Relaxed structures from a DFT study of interstitial Ni in Y3Al5O12 (Ia-3d)

They can include metastable forms and reference structures, such as a clean host or a free molecule. Learned potentials proposed many of the starting structures, and made any amorphous part.

A periodic cell (Al40NiO96Y24, charge +2, atomic moments summing to 1.9 μB), relaxed in r2SCAN:
161
Lattice="0 0 -12.0104 0 12.0104 0 12.0104 0 0" pbc="T T T"
Al 5.989 0.021 -12.006
Al 9.017 1.5 -11.991
O 0.622 7.778 -11.692
O 5.374 1.803 -11.648
O 6.615 4.222 -11.649
O 7.772 0.39 -11.423
O 4.216 5.631 -11.408
O 10.234 6.385 -11.398
O 1.785 11.66 -11.41
O 11.411 10.302 -11.303
O 9.616 2.641 -10.776
O 2.389 3.371 -10.788
O 8.36 8.6 -10.819
O 3.604 9.373 -10.798
Y 0.028 3.073 -10.55
Al 5.976 3.023 -10.521
Al 0.107 8.866 -10.474
Y 5.988 9.002 -10.505
O 11.634 0.637 -10.234
O 0.349 5.401 -10.211
O 6.364 6.597 -10.224
O 5.658 11.404 -10.232
O 9.24 10.713 -9.712
Al 10.888 11.117 -9.71
O 3.413 1.217 -9.609
O 8.655 4.795 -9.596
O 2.615 7.215 -9.621
O 7.178 2.431 -9.39
O 4.772 3.628 -9.378
O 10.812 8.45 -9.369
O 1.256 9.588 -9.366
Al 4.561 0.003 -9.007
Y 7.553 0.005 -8.994
Al 3.027 3.008 -9.008
Al 8.915 3.027 -9.001
Al 1.5 6.001 -9.001
Y 4.497 5.998 -9.006
Al 7.49 5.996 -9.007
Y 10.49 6.019 -9
Al 3.032 8.986 -9
Al 8.927 8.962 -9.01
Y 1.641 11.985 -9.023
O 1.213 2.362 -8.638
O 10.825 3.485 -8.606
O 4.781 8.381 -8.635
O 7.192 9.586 -8.629
Ni 11.058 1.227 -8.378
O 2.598 4.77 -8.39
O 8.636 7.207 -8.412
O 3.417 10.793 -8.407
O 9.201 1.3 -8.307
O 11.615 11.319 -8.058
O 5.659 0.612 -7.783
O 6.361 5.409 -7.789
O 0.362 6.614 -7.79
Y 5.991 3.008 -7.503
Al 0.136 3.142 -7.475
Y 0.028 8.953 -7.474
Al 5.986 8.994 -7.494
O 3.585 2.632 -7.216
O 8.354 3.43 -7.199
O 2.403 8.638 -7.213
O 9.609 9.367 -7.248
O 1.757 0.346 -6.623
O 10.238 5.632 -6.615
O 4.216 6.376 -6.606
O 7.772 11.62 -6.589
O 11.466 1.779 -6.48
O 6.615 7.794 -6.364
O 5.375 10.213 -6.37
O 0.651 4.273 -6.306
Al 2.985 1.494 -6.005
Y 8.905 1.516 -5.987
Y 3.035 4.515 -5.967
Al 9.009 4.519 -5.987
Al 0.001 6.032 -5.969
Al 6.008 6.01 -5.999
Al 3.011 7.508 -5.993
Y 8.996 7.514 -5.996
Y 3.026 10.498 -5.994
Al 9.023 10.514 -6.037
Al 5.993 11.998 -6.007
Al 0.032 11.997 -5.917
O 0.572 10.229 -5.657
O 6.595 1.783 -5.627
O 5.397 4.223 -5.629
O 11.402 7.799 -5.619
O 10.248 11.673 -5.467
O 4.199 0.365 -5.408
O 7.799 5.652 -5.38
O 1.787 6.399 -5.378
O 2.373 2.619 -4.788
O 9.633 3.36 -4.797
O 3.6 8.645 -4.779
O 8.428 9.392 -4.798
Al 5.993 3.005 -4.499
Y 11.998 3.017 -4.48
Y 6.008 9.012 -4.5
Al 11.995 9.022 -4.496
O 0.356 0.609 -4.192
O 11.63 5.404 -4.208
O 5.629 6.618 -4.213
O 6.35 11.403 -4.217
O 8.63 1.209 -3.606
O 3.364 4.79 -3.606
O 9.378 7.236 -3.597
O 2.609 10.796 -3.609
O 4.775 2.398 -3.373
O 7.222 3.599 -3.376
O 1.19 8.421 -3.355
O 10.794 9.646 -3.366
Y 4.493 0.004 -3.002
Al 7.479 0.007 -3.011
Y 10.474 0.007 -2.994
Al 2.996 3.001 -3.002
Al 9.002 3.004 -2.997
Y 1.498 6.008 -3.001
Al 4.499 6.008 -3
Y 7.499 6.007 -3.002
Al 10.499 6.012 -2.998
Al 2.999 9.013 -3
Al 9.007 9.014 -3.017
Al 1.494 12.005 -2.979
O 1.199 3.618 -2.65
O 10.791 2.385 -2.63
O 7.227 8.418 -2.625
O 4.775 9.614 -2.631
O 2.614 1.215 -2.381
O 9.377 4.787 -2.402
O 3.36 7.223 -2.396
O 8.616 10.8 -2.407
O 6.359 0.612 -1.79
O 5.632 5.399 -1.789
O 11.634 6.624 -1.79
O 0.352 11.383 -1.755
Y 6.006 3.005 -1.507
Al 11.999 3.024 -1.519
Y 0.008 9.006 -1.52
Al 5.986 9 -1.508
O 8.42 2.627 -1.211
O 3.594 3.375 -1.219
O 9.653 8.669 -1.2
O 2.379 9.387 -1.211
O 10.226 0.325 -0.569
O 1.778 5.628 -0.601
O 7.801 6.371 -0.621
O 4.212 11.647 -0.603
O 0.602 1.82 -0.384
O 11.399 4.231 -0.383
O 5.394 7.787 -0.372
O 6.583 10.227 -0.381
Al 0.04 0.082 -0.058
Y 8.842 10.492 -0.075
Y 3.033 1.515 -0.012
Al 3 4.505 0
Y 8.996 4.501 -0.006
Al 6.008 6.003 -0.004
Al 12.002 5.999 -0.026
Y 3.031 7.497 -0.025
Al 9.015 7.501 -0.016
Al 3.007 10.511 -0.001

A periodic cell (Al40NiO96Y24, charge +4), relaxed in r2SCAN with forces of up to 0.19 eV/Å left:
161
Lattice="0 0 -12.0104 0 12.0104 0 12.0104 0 0" pbc="T T T"
Al 5.982 0.011 -12.007
Al 9.013 1.501 -11.993
Al 2.999 4.5 -11.992
Al 6.01 5.991 -12.006
O 0.599 7.809 -11.671
O 5.377 1.789 -11.636
O 6.639 4.206 -11.627
O 7.772 0.388 -11.417
O 4.217 5.619 -11.386
O 10.23 6.389 -11.405
O 1.744 11.669 -11.403
O 11.418 10.403 -11.244
O 9.596 2.664 -10.787
O 2.383 3.348 -10.762
O 8.354 8.594 -10.821
O 3.56 9.376 -10.781
Y 0.043 3.104 -10.607
Al 6.019 2.989 -10.514
Al 0.096 8.926 -10.469
Y 5.985 8.985 -10.505
O 0.319 5.376 -10.195
O 6.37 6.578 -10.212
O 5.666 11.394 -10.217
O 11.487 0.79 -10.145
O 9.204 10.699 -9.712
Al 10.802 11.218 -9.718
O 3.403 1.201 -9.601
O 8.707 4.794 -9.551
O 2.602 7.204 -9.607
O 7.223 2.371 -9.365
O 4.814 3.601 -9.369
O 10.811 8.445 -9.376
O 1.22 9.629 -9.311
Al 3.105 2.992 -9.025
Al 8.923 3.022 -9.03
Al 1.495 5.982 -9.008
Y 4.505 5.987 -9.005
Al 7.498 5.983 -8.993
Y 10.481 6.129 -9.042
Al 3.035 8.968 -8.984
Al 8.909 8.966 -9.009
Y 1.667 11.937 -9.032
Al 4.564 12.002 -8.995
Y 7.532 11.983 -9.003
O 1.101 2.214 -8.61
O 10.857 3.275 -8.6
O 4.78 8.363 -8.638
O 7.184 9.585 -8.622
O 9.395 1.234 -8.358
Ni 11.189 1.361 -8.393
O 2.546 4.702 -8.407
O 8.62 7.222 -8.404
O 3.423 10.783 -8.396
O 11.54 11.56 -8.065
O 5.659 0.612 -7.781
O 6.373 5.372 -7.785
O 0.362 6.594 -7.789
Y 6.004 2.992 -7.482
Y 0.042 8.859 -7.466
Al 5.982 8.976 -7.492
Al 0.208 3.19 -7.443
O 9.646 9.376 -7.262
O 3.55 2.612 -7.228
O 8.396 3.349 -7.217
O 2.403 8.618 -7.211
O 10.257 5.586 -6.66
O 1.741 0.327 -6.619
O 11.419 1.774 -6.568
O 4.217 6.351 -6.62
O 7.785 11.631 -6.623
O 6.612 7.773 -6.363
O 5.381 10.204 -6.373
O 0.676 4.275 -6.26
Al 9.027 10.508 -6.052
Al 2.974 1.476 -6
Al 9.025 4.488 -6.01
Al 6.014 5.991 -5.997
Al 12.008 6.021 -5.95
Al 3.021 7.49 -5.992
Y 8.984 7.499 -5.992
Y 3.038 10.479 -5.99
Al 5.987 11.987 -6.006
Y 8.885 1.495 -5.926
Y 3.058 4.503 -5.937
Al 0.028 11.967 -5.917
O 0.537 10.205 -5.705
O 6.595 1.772 -5.616
O 5.394 4.198 -5.628
O 11.388 7.766 -5.614
O 10.243 11.678 -5.47
O 4.197 0.355 -5.413
O 7.814 5.62 -5.402
O 1.791 6.388 -5.376
O 2.365 2.603 -4.783
O 9.65 3.342 -4.801
O 3.609 8.631 -4.782
O 8.427 9.387 -4.816
Al 5.989 2.991 -4.483
Y 6.005 9 -4.496
Al 11.982 9.008 -4.51
Y 12.004 3.026 -4.44
O 0.344 0.618 -4.223
O 11.626 5.394 -4.202
O 5.631 6.592 -4.214
O 6.352 11.395 -4.225
O 8.624 1.2 -3.609
O 3.363 4.776 -3.598
O 9.372 7.231 -3.6
O 2.599 10.787 -3.634
O 4.77 2.386 -3.358
O 7.223 3.591 -3.374
O 1.188 8.413 -3.376
O 10.787 9.641 -3.383
Al 2.999 2.989 -2.994
Al 8.997 3 -2.994
Y 1.505 6.006 -3.003
Al 4.502 5.994 -2.99
Y 7.495 5.996 -3.001
Al 10.495 6.01 -2.997
Al 3 9.003 -3.005
Al 8.999 9.008 -3.025
Al 1.494 12.004 -3.014
Y 4.491 12.001 -3.006
Al 7.467 12.009 -3.008
Y 10.462 11.999 -3.014
O 10.786 2.366 -2.629
O 1.195 3.61 -2.642
O 7.224 8.414 -2.624
O 4.766 9.612 -2.63
O 2.602 1.204 -2.378
O 9.38 4.778 -2.401
O 3.358 7.214 -2.391
O 8.613 10.798 -2.409
O 6.348 0.6 -1.785
O 5.63 5.382 -1.774
O 11.639 6.628 -1.793
O 0.349 11.369 -1.797
Y 6.011 3 -1.502
Al 11.986 3.016 -1.523
Y 0.01 8.976 -1.55
Al 5.977 8.991 -1.508
O 8.42 2.617 -1.218
O 3.579 3.367 -1.203
O 9.662 8.674 -1.198
O 2.364 9.384 -1.217
O 10.234 0.323 -0.556
O 1.769 5.628 -0.566
O 7.797 6.367 -0.623
O 4.194 11.64 -0.584
O 0.582 1.806 -0.376
O 11.397 4.235 -0.398
O 5.386 7.78 -0.361
O 6.568 10.22 -0.376
Al 0.045 0.058 -0.144
Y 8.811 10.484 -0.091
Y 3.044 1.507 -0.021
Y 8.992 4.505 -0.027
Al 11.993 6.016 -0.033
Y 3.033 7.494 -0.022
Al 9.008 7.502 -0.026
Al 2.98 10.505 -0.001

A periodic cell (Al40NiO96Y24), relaxed in r2SCAN:
161
Lattice="0 0 -12.0104 0 12.0104 0 12.0104 0 0" pbc="T T T"
Al 3.002 4.51 -11.996
Y 9.004 4.522 -11.99
Al 0.003 6.009 -12
Al 5.996 6.008 -12.003
Y 3 7.507 -12.006
Al 9.009 7.505 -12.001
Al 2.99 10.504 -12.008
Al 5.991 12 -12.009
O 5.395 1.784 -11.634
O 6.592 4.228 -11.63
O 0.604 7.791 -11.63
O 11.401 10.221 -11.637
O 7.794 0.372 -11.418
O 4.21 5.644 -11.386
O 10.227 6.382 -11.393
O 1.783 11.638 -11.401
O 9.626 2.648 -10.805
O 2.394 3.376 -10.788
O 8.4 8.635 -10.791
O 3.598 9.374 -10.793
Y 0 3.005 -10.511
Al 5.994 3.004 -10.512
Y 6.003 9.004 -10.515
Al 12.003 9.005 -10.505
O 11.658 0.602 -10.236
O 0.366 5.401 -10.209
O 6.373 6.617 -10.219
O 5.631 11.388 -10.24
O 3.368 1.209 -9.622
O 8.639 4.802 -9.619
O 2.624 7.223 -9.609
O 9.37 10.78 -9.625
O 7.217 2.406 -9.387
O 4.779 3.61 -9.382
O 10.79 8.401 -9.369
O 1.203 9.614 -9.373
Al 9 3.026 -9.053
Al 10.522 11.978 -9.06
Al 3.004 3.001 -9.011
Al 1.498 6.01 -8.999
Y 4.498 6.016 -9.008
Al 7.504 6.015 -9.007
Y 10.51 6.01 -8.997
Al 2.994 9.005 -9.008
Al 9.001 9.005 -9.002
Y 1.506 12.008 -9.007
Al 4.493 11.993 -9.031
Y 7.487 12.003 -9.03
O 1.229 2.401 -8.651
O 10.8 3.601 -8.621
O 4.785 8.399 -8.645
O 7.215 9.605 -8.646
O 9.397 1.217 -8.516
O 2.629 4.793 -8.397
O 8.639 7.22 -8.395
O 3.364 10.786 -8.414
O 5.622 0.572 -7.826
O 6.371 5.407 -7.798
O 0.362 6.614 -7.785
O 11.626 11.412 -7.797
Al 0.05 3.033 -7.517
Y 5.992 3.033 -7.53
Al 6.004 8.997 -7.516
Y 12.003 9.005 -7.505
O 3.602 2.63 -7.221
O 8.406 3.373 -7.244
O 2.387 8.636 -7.223
O 9.603 9.385 -7.213
O 7.804 11.668 -6.67
O 1.799 0.354 -6.619
O 10.216 5.627 -6.598
O 4.211 6.398 -6.623
O 11.513 1.783 -6.393
O 0.616 4.233 -6.366
O 6.612 7.791 -6.378
O 5.395 10.207 -6.39
Y 9.282 1.493 -6.289
Al 3.011 1.492 -6.002
Y 3 4.516 -6.008
Al 9.002 4.482 -5.985
Al 5.999 6.025 -6.009
Al 12.005 6.008 -5.996
Al 2.993 7.511 -6.005
Y 9.001 7.506 -6
Y 2.997 10.496 -6.002
Al 8.989 10.526 -5.997
Al 0.046 11.986 -5.995
Al 5.967 11.972 -6.04
O 6.269 1.812 -5.707
O 5.363 4.28 -5.656
O 11.399 7.792 -5.635
O 0.614 10.212 -5.634
O 4.181 0.317 -5.387
O 7.789 5.628 -5.402
O 1.783 6.38 -5.397
O 10.248 11.636 -5.401
O 2.406 2.633 -4.79
O 9.67 3.34 -4.797
O 3.6 8.636 -4.786
O 8.402 9.38 -4.787
Ni 7.622 1.552 -4.542
Y 0.023 3.007 -4.484
Al 5.902 3.111 -4.479
Al 0.002 8.998 -4.501
Y 5.99 8.997 -4.497
O 0.379 0.598 -4.213
O 11.649 5.407 -4.21
O 5.632 6.616 -4.213
O 6.331 11.298 -4.187
O 3.379 4.8 -3.609
O 9.379 7.222 -3.611
O 2.625 10.787 -3.591
O 1.214 8.397 -3.369
O 10.802 9.603 -3.368
O 4.755 2.429 -3.338
O 7.175 3.707 -3.339
O 8.736 1.194 -3.188
Al 1.506 -0.001 -2.99
Al 2.999 3.014 -2.986
Y 1.509 6.009 -3
Al 4.502 6.017 -2.994
Y 7.498 6.015 -2.99
Al 10.519 6.02 -3.001
Al 2.997 9.006 -2.992
Al 9.008 8.987 -2.997
Y 4.495 12.006 -3.003
Y 10.536 11.968 -2.987
Al 9.07 3.048 -2.937
Al 7.478 11.906 -2.926
O 10.842 2.446 -2.614
O 1.239 3.63 -2.626
O 7.212 8.391 -2.63
O 4.772 9.594 -2.615
O 2.626 1.219 -2.39
O 9.391 4.812 -2.39
O 3.364 7.223 -2.389
O 8.649 10.727 -2.372
O 6.339 0.569 -1.761
O 5.62 5.42 -1.769
O 11.649 6.616 -1.782
O 0.377 11.402 -1.775
Al 0.035 3.027 -1.484
Y 6.007 3.008 -1.492
Y 0.002 8.996 -1.493
Al 5.997 8.996 -1.498
O 8.39 2.705 -1.166
O 3.603 3.381 -1.197
O 9.626 8.617 -1.209
O 2.38 9.37 -1.207
O 10.227 0.373 -0.598
O 1.787 5.64 -0.595
O 7.789 6.378 -0.595
O 4.202 11.633 -0.598
O 0.619 1.795 -0.363
O 11.42 4.231 -0.357
O 5.391 7.79 -0.36
O 6.611 10.213 -0.372
Al 0.005 0.002 0
Y 3.005 1.502 0
Al 9.007 1.514 -0.01
Y 9.007 10.5 -0.002

A periodic cell (Al40NiO96Y24, charge +1, atomic moments summing to 0.9 μB), relaxed in r2SCAN:
161
Lattice="0 0 -12.0104 0 12.0104 0 12.0104 0 0" pbc="T T T"
Al 6.021 6.017 -12.008
Y 9.002 10.492 -12.009
Al 6.007 12.003 -12.004
O 0.624 7.822 -11.673
O 11.389 10.191 -11.681
O 5.402 1.788 -11.629
O 6.612 4.216 -11.628
O 7.781 0.352 -11.393
O 4.255 5.673 -11.406
O 10.224 6.389 -11.412
O 1.79 11.653 -11.41
O 9.462 2.624 -10.754
O 2.607 3.408 -10.804
O 8.381 8.608 -10.797
O 3.608 9.388 -10.796
Y 0.453 3.439 -10.64
Al 5.995 3.007 -10.498
Y 5.997 9.008 -10.505
Al 12.007 9.011 -10.52
O 11.575 0.279 -10.196
O 0.395 5.584 -10.228
O 6.374 6.623 -10.212
O 5.622 11.401 -10.216
O 3.374 1.214 -9.598
Ni 10.93 1.931 -9.648
O 8.621 4.827 -9.602
O 2.659 7.247 -9.608
O 9.303 10.707 -9.619
O 10.797 8.404 -9.374
O 1.211 9.607 -9.381
O 7.185 2.395 -9.337
O 4.814 3.623 -9.339
Al 3.073 2.991 -8.978
Al 8.858 3.099 -8.988
Y 4.512 6.014 -8.999
Al 7.49 6.034 -8.988
Al 1.527 6.085 -8.962
Y 10.5 6.059 -9.006
Al 3.008 9.016 -9.004
Al 8.973 8.974 -9.002
Y 1.508 11.984 -9.002
Al 4.498 12.003 -8.996
Y 7.474 11.978 -8.993
Al 10.454 11.762 -8.884
O 1.222 2.411 -8.687
O 10.809 3.631 -8.683
O 4.781 8.403 -8.629
O 7.197 9.593 -8.627
O 9.364 1.096 -8.351
O 2.608 4.794 -8.422
O 8.638 7.225 -8.38
O 3.362 10.791 -8.396
O 5.625 0.599 -7.779
O 6.377 5.403 -7.778
O 0.36 6.623 -7.77
O 11.672 11.331 -7.728
Al 0.024 3.01 -7.512
Y 5.983 2.996 -7.47
Y 0.019 8.992 -7.482
Al 5.989 9.001 -7.491
O 3.604 2.638 -7.206
O 8.409 3.37 -7.216
O 2.394 8.632 -7.214
O 9.609 9.387 -7.218
O 1.789 0.374 -6.613
O 10.225 5.628 -6.62
O 4.213 6.369 -6.607
O 7.778 11.625 -6.591
O 11.417 1.787 -6.395
O 0.611 4.221 -6.38
O 6.609 7.789 -6.365
O 5.387 10.218 -6.362
Al 3.002 1.497 -5.991
Y 9.003 1.483 -5.987
Y 3.007 4.509 -5.985
Al 9.015 4.504 -5.993
Al 6.005 6.005 -5.995
Al 12.005 6.004 -5.994
Al 3.005 7.506 -5.994
Y 9.006 7.509 -5.986
Y 3.002 10.505 -5.988
Al 9.001 10.503 -5.987
Al 0.013 12.001 -5.98
Al 6.002 12.001 -5.991
O 6.616 1.784 -5.626
O 5.4 4.216 -5.622
O 11.397 7.788 -5.622
O 0.625 10.215 -5.609
O 4.217 0.369 -5.391
O 7.798 5.631 -5.394
O 1.786 6.371 -5.395
O 10.223 11.64 -5.393
O 2.394 2.634 -4.786
O 9.618 3.362 -4.79
O 3.611 8.633 -4.781
O 8.401 9.372 -4.777
Y 0 2.997 -4.504
Al 6.01 2.999 -4.493
Al 0.003 9.001 -4.494
Y 6.004 9.005 -4.494
O 0.371 0.611 -4.215
O 11.641 5.389 -4.219
O 5.638 6.608 -4.213
O 6.374 11.401 -4.206
O 8.638 1.213 -3.599
O 3.371 4.791 -3.607
O 9.376 7.217 -3.608
O 2.636 10.799 -3.602
O 4.796 2.389 -3.372
O 7.227 3.608 -3.369
O 1.224 8.397 -3.372
O 10.796 9.617 -3.37
Al 1.506 0.007 -3.003
Y 10.505 0 -3.002
Al 3.007 2.997 -3.009
Al 9.009 3.002 -3.003
Y 1.507 6.007 -3.014
Al 4.508 6.005 -2.998
Y 7.506 6.005 -3.002
Al 10.509 6.006 -3.01
Al 3.006 9.008 -2.999
Al 9.006 9.005 -2.996
Y 4.509 12.007 -3.001
Al 7.506 12.007 -2.993
O 10.793 2.389 -2.627
O 1.213 3.598 -2.625
O 7.221 8.399 -2.628
O 4.791 9.612 -2.628
O 2.636 1.217 -2.388
O 9.383 4.79 -2.398
O 3.371 7.213 -2.384
O 8.643 10.797 -2.387
O 6.38 0.61 -1.777
O 5.636 5.396 -1.782
O 11.649 6.635 -1.809
O 0.368 11.439 -1.782
Y 6.019 2.998 -1.502
Al 11.997 2.995 -1.498
Y 0.007 9.026 -1.518
Al 6.01 9.012 -1.498
O 8.407 2.639 -1.214
O 3.641 3.367 -1.244
O 9.605 8.631 -1.22
O 2.401 9.389 -1.22
O 10.225 0.386 -0.584
O 1.798 5.608 -0.579
O 7.795 6.359 -0.608
O 4.224 11.641 -0.605
O 11.4 4.272 -0.402
O 5.411 7.798 -0.368
O 6.61 10.224 -0.364
O 0.627 1.846 -0.295
Al 3.112 4.539 -0.061
Y 3.041 1.488 -0.017
Al 8.969 1.485 -0.01
Y 9.011 4.511 -0.013
Al 11.996 6.098 -0.048
Y 3.011 7.527 -0.002
Al 8.996 7.505 -0.01
Al 3.002 10.515 -0.002
Al 12.009 11.995 -0.006

A periodic cell (Al40NiO96Y24, charge +3, atomic moments summing to 1 μB), relaxed in r2SCAN with forces of up to 0.13 eV/Å left:
161
Lattice="0 0 -12.0104 0 12.0104 0 12.0104 0 0" pbc="T T T"
Al 5.984 0.016 -12
Al 9.021 1.499 -11.987
Al 2.993 4.498 -11.995
Al 6.002 5.995 -12.006
Al 2.988 10.509 -12.005
O 0.613 7.797 -11.687
O 5.379 1.794 -11.628
O 6.624 4.211 -11.631
O 7.774 0.393 -11.413
O 4.212 5.616 -11.391
O 10.226 6.384 -11.399
O 1.753 11.666 -11.396
O 11.412 10.358 -11.258
O 9.622 2.658 -10.785
O 2.382 3.351 -10.763
O 8.35 8.595 -10.815
O 3.588 9.376 -10.787
Y 0.019 3.115 -10.576
Al 6.013 2.998 -10.505
Al 0.101 8.891 -10.471
Y 5.982 8.991 -10.498
O 11.523 0.698 -10.154
O 0.347 5.41 -10.225
O 6.356 6.589 -10.215
O 5.665 11.403 -10.216
O 9.209 10.7 -9.697
Al 10.841 11.136 -9.666
O 3.391 1.206 -9.594
O 8.649 4.798 -9.595
O 2.621 7.199 -9.609
O 7.226 2.39 -9.366
O 4.798 3.603 -9.365
O 10.809 8.459 -9.37
O 1.258 9.583 -9.348
Al 4.561 -0.001 -8.996
Y 7.546 0.001 -8.996
Al 3.071 2.992 -9.017
Al 8.951 3.044 -9.02
Al 1.496 5.992 -9.009
Y 4.501 5.988 -9.007
Al 7.487 5.995 -9.001
Y 10.483 6.041 -9.015
Al 3.036 8.967 -8.989
Al 8.912 8.953 -9.005
Y 1.647 11.923 -9.025
O 1.058 2.238 -8.61
O 10.83 3.564 -8.628
O 4.778 8.365 -8.63
O 7.183 9.582 -8.623
O 9.378 1.269 -8.36
Ni 11.195 1.303 -8.395
O 2.556 4.717 -8.405
O 8.63 7.206 -8.403
O 3.425 10.784 -8.394
O 11.617 11.352 -8.033
O 5.656 0.621 -7.78
O 6.365 5.387 -7.784
O 0.362 6.593 -7.788
Y 6.008 3 -7.485
Al 0.106 3.225 -7.473
Y 0.032 8.912 -7.47
Al 5.982 8.983 -7.491
O 3.548 2.616 -7.229
O 8.387 3.379 -7.212
O 2.405 8.626 -7.207
O 9.613 9.362 -7.249
O 1.738 0.331 -6.619
O 11.377 1.791 -6.573
O 10.239 5.615 -6.614
O 4.208 6.356 -6.615
O 7.782 11.636 -6.613
O 6.605 7.779 -6.36
O 5.382 10.211 -6.37
O 0.658 4.27 -6.268
Al 2.966 1.48 -6.005
Y 8.902 1.504 -5.958
Al 9.015 4.497 -5.991
Al 6.004 5.997 -5.995
Al 12.005 6.03 -5.952
Al 3.014 7.496 -5.988
Y 8.983 7.504 -5.989
Y 3.033 10.486 -5.982
Al 9.016 10.508 -6.045
Al 5.988 11.997 -6.005
Y 3.039 4.503 -5.947
Al 0.022 11.951 -5.939
O 0.567 10.205 -5.665
O 6.596 1.78 -5.618
O 5.389 4.203 -5.626
O 11.391 7.782 -5.617
O 10.242 11.67 -5.475
O 4.192 0.362 -5.412
O 7.797 5.624 -5.39
O 1.787 6.39 -5.375
O 2.365 2.606 -4.784
O 9.641 3.343 -4.794
O 3.603 8.636 -4.776
O 8.418 9.394 -4.803
Al 5.987 2.994 -4.484
Y 12.005 3.017 -4.453
Y 6.003 9.003 -4.496
Al 11.988 9.005 -4.498
O 0.337 0.614 -4.225
O 11.626 5.395 -4.198
O 5.625 6.599 -4.21
O 6.346 11.403 -4.22
O 8.626 1.2 -3.61
O 3.36 4.778 -3.598
O 9.369 7.232 -3.596
O 2.599 10.792 -3.617
O 4.769 2.388 -3.357
O 7.218 3.59 -3.367
O 1.189 8.412 -3.36
O 10.786 9.64 -3.376
Al 7.469 0.002 -3.006
Al 2.993 2.992 -2.996
Al 8.997 2.998 -2.992
Y 1.496 6.002 -3.001
Al 4.495 5.998 -2.991
Y 7.495 6.001 -2.999
Al 10.492 6.01 -2.995
Al 2.997 9.007 -2.997
Al 8.999 9.009 -3.018
Al 1.482 12.006 -3.004
Y 4.483 12.007 -3.001
Y 10.463 11.998 -3.002
O 10.787 2.367 -2.625
O 1.192 3.603 -2.641
O 7.22 8.416 -2.623
O 4.768 9.617 -2.628
O 2.597 1.208 -2.38
O 9.373 4.78 -2.401
O 3.356 7.217 -2.39
O 8.609 10.797 -2.404
O 6.349 0.604 -1.783
O 5.626 5.387 -1.778
O 11.632 6.625 -1.79
O 0.345 11.382 -1.772
Y 6.004 3.002 -1.494
Al 11.987 3.012 -1.513
Y 0.003 8.99 -1.535
Al 5.978 8.996 -1.505
O 8.418 2.614 -1.211
O 3.577 3.362 -1.203
O 9.653 8.673 -1.194
O 2.369 9.388 -1.209
O 10.227 0.319 -0.564
O 1.774 5.627 -0.59
O 7.793 6.37 -0.618
O 4.196 11.647 -0.585
O 0.582 1.81 -0.36
O 11.395 4.237 -0.396
O 5.387 7.783 -0.365
O 6.57 10.225 -0.373
Al 0.027 0.066 -0.089
Y 8.827 10.487 -0.074
Y 3.035 1.505 -0.015
Y 8.986 4.504 -0.021
Al 11.995 6.013 -0.028
Y 3.037 7.494 -0.019
Al 9.008 7.502 -0.016

A periodic cell (Al20NiO48Y12, charge +2, atomic moments summing to 2 μB), relaxed in r2SCAN with forces of up to 0.25 eV/Å left:
81
Lattice="6.0052 6.0052 -6.0052 6.0052 6.0052 6.0052 6.0052 -6.0052 -6.0052" pbc="T T T"
O 11.666 0.637 -10.265
Al 10.506 0.008 -9.099
Al 9.01 -2.917 -8.994
O 13.272 2.424 -8.662
O 9.409 1.234 -8.45
Al 12.046 2.998 -7.54
O 8.399 3.356 -7.222
O 7.88 -0.327 -6.632
O 6.624 -4.204 -6.416
O 11.457 1.789 -6.371
O 12.606 4.253 -6.425
Y 14.926 4.563 -6.155
Al 6.151 -0.058 -6.088
Y 9.115 1.52 -6.087
Al 9.06 -1.494 -6.024
Al 9.012 4.522 -6.041
O 6.416 1.791 -5.659
O 13.779 6.418 -5.451
O 10.286 -0.358 -5.415
O 7.792 5.644 -5.449
O 8.422 -2.613 -4.827
O 14.439 2.715 -4.833
O 9.638 3.395 -4.831
Y 6.036 -3.002 -4.53
Al 6.195 3.128 -4.494
Y 11.927 3.182 -4.522
O 6.341 -0.565 -4.291
O 11.642 5.451 -4.254
O 8.639 1.25 -3.718
O 15.359 4.819 -3.677
O 9.41 7.248 -3.632
O 4.826 2.466 -3.509
O 13.238 8.385 -3.431
O 7.322 3.669 -3.344
Al 7.5 0.05 -3.094
Y 10.502 0 -3.056
Y 13.533 6.049 -3.07
Y 4.511 -0.082 -2.978
Al 9.056 3.005 -3.034
Al 10.531 6.044 -3.004
Y 7.54 6.051 -3.034
O 4.816 -2.414 -2.658
O 10.833 2.366 -2.693
O 13.221 3.643 -2.674
O 8.642 -1.155 -2.491
O 2.682 1.245 -2.455
O 9.441 4.79 -2.423
O 6.378 0.628 -1.853
O 5.586 5.354 -1.886
O 11.673 6.595 -1.778
Y 12.05 9.073 -1.619
Y 6.021 2.977 -1.545
Al 12.028 3.005 -1.54
O 8.444 2.6 -1.281
O 3.634 3.385 -1.251
O 9.772 8.806 -1.291
O 7.69 6.274 -0.741
O 4.223 -0.363 -0.643
O 10.225 0.365 -0.642
O 11.428 4.247 -0.407
Al 5.943 5.904 -0.163
Y 9.063 4.445 -0.135
Al 6.005 0.043 -0.048
Al 12.002 0.034 -0.023
Y 3.021 1.514 -0.01
Al 9.024 1.503 -0.031
O 5.392 1.797 0.309
O 6.623 4.189 0.281
O 11.439 10.226 0.369
Ni 10.337 8.22 0.48
Al 8.188 7.075 0.69
O 9.852 6.381 0.788
O 9.635 2.65 1.164
Al 6.032 2.997 1.433
O 6.706 6.646 1.665
O 4.83 3.669 2.528
O 8.623 4.74 2.46
Al 3.052 3.024 2.971
Al 9.027 2.991 2.96
Al 7.562 5.968 3.101
O 6.334 5.432 4.189
